Calculated properties

[MS2] rock-salt gallium nitride (space group Fm-3m, #225): volume = 9.5 Å³ per atom; vs experiment: GaN (P63mc): volume = 11.52 Å³/atom (diffraction)
[PET-OMat-S (machine-learned potential)] ordered Hf1.5Ti0.5N (space group Amm2, #38): volume = 14.7 Å³ per atom
[PBEsol] CdZn2S2Se (space group I-4m2): volume = 22.0 Å³ per atom
[r²SCAN] W2MoGeSi5 (space group Cm): volume = 13.7 Å³ per atom
[PBE] VTiC2 (space group R-3m, #166): volume = 9.5 Å³ per atom
[optB88-vdW] AlSb (aluminum antimonide) (space group R-3m, #166): volume = 26.3 Å³ per atom; vs experiment: AlSb (F-43m): volume = 28.86 Å³/atom (diffraction)
[PBEsol] InAl2P2As (space group Imm2): volume = 22.7 Å³ per atom
[PBE] YNbO4 (space group P21): volume = 12.3 Å³ per atom; vs experiment: YNbO4 (C2/c): volume = 12.22 Å³/atom (diffraction)
[r²SCAN] AlIn3Ga2P2Sb4 (space group C2): volume = 28.7 Å³ per atom
[PET-MAD-S 1.6 (machine-learned potential)] Cs2FI (space group P4/mbm, #127): volume = 40.9 Å³ per atom
[r²SCAN] SnHfSi2O8 (space group Imm2): volume = 10.1 Å³ per atom
[PBE] Y3SbAs2 (space group Immm, #71): volume = 26.4 Å³ per atom
[PBE] ordered Al0.5Ga1.5O3 (space group Cm, #8): volume = 10.6 Å³ per atom
[PET-MAD-S 1.6 (machine-learned potential)] hcp Y (space group P63/mmc): volume = 33.6 Å³ per atom; vs experiment: volume = 33.79 Å³/atom (diffraction)
[MACE-MPA-0 (machine-learned potential)] PtPdGeSi (space group Cm, #8): volume = 15.8 Å³ per atom
[PBEsol] CoNiIrSi6 (space group Imm2): volume = 13.5 Å³ per atom
[LDA] Cd2SeS (space group P-4m2): volume = 25.9 Å³ per atom
[r²SCAN] BiNbLi2O6 (space group R-3, #148): volume = 11.2 Å³ per atom
[PBEsol] ordered Sc0.25Al0.75N (space group P3m1, #156): volume = 11.4 Å³ per atom
[PET-MAD-S 1.6+D3(BJ) (machine-learned potential)] Hf3TiS8 (space group P2/m): volume = 21.5 Å³ per atom
[PET-OMat-S (machine-learned potential)] SiGe4C (space group Cm, #8): volume = 19.5 Å³ per atom
[r²SCAN] ordered Cd0.5Zn0.5O (space group P3m1, #156): volume = 13.9 Å³ per atom
[SevenNet-l3i5 (machine-learned potential)] ordered Hf0.5Zr0.5O2 (space group P2_1/m, #11): volume = 11.5 Å³ per atom
[r²SCAN] alpha-ZrSi (space group Pnma): volume = 17.7 Å³ per atom; vs experiment: volume = 17.41 Å³/atom (diffraction)
[PET-OMAD-S (machine-learned potential)] PtHfSi (space group Pnma, #62): volume = 15.8 Å³ per atom; vs experiment: volume = 15.91 Å³/atom (diffraction)
[PET-OMAD-S (machine-learned potential)] Sc5AlN6 (space group P31m): volume = 12.6 Å³ per atom
[PBE] body-centered cubic molybdenum: volume = 15.8 Å³ per atom; vs experiment: volume = 15.59 Å³/atom (diffraction)
[PBEsol] Sn2GeSi3N8 (space group R3m, #160): volume = 10.2 Å³ per atom
[PBE] luzonite-type Al0.25Ga0.75As: volume = 23.9 Å³ per atom
[SevenNet-0 (machine-learned potential)] Li4NaRb3O4 (space group Pm, #6): volume = 17.2 Å³ per atom
[r²SCAN] Ti3AgCuTeP6O24 (space group R3, #146): volume = 13.0 Å³ per atom
[PBEsol] AuAg4Eu (space group Cmmm, #65): volume = 20.3 Å³ per atom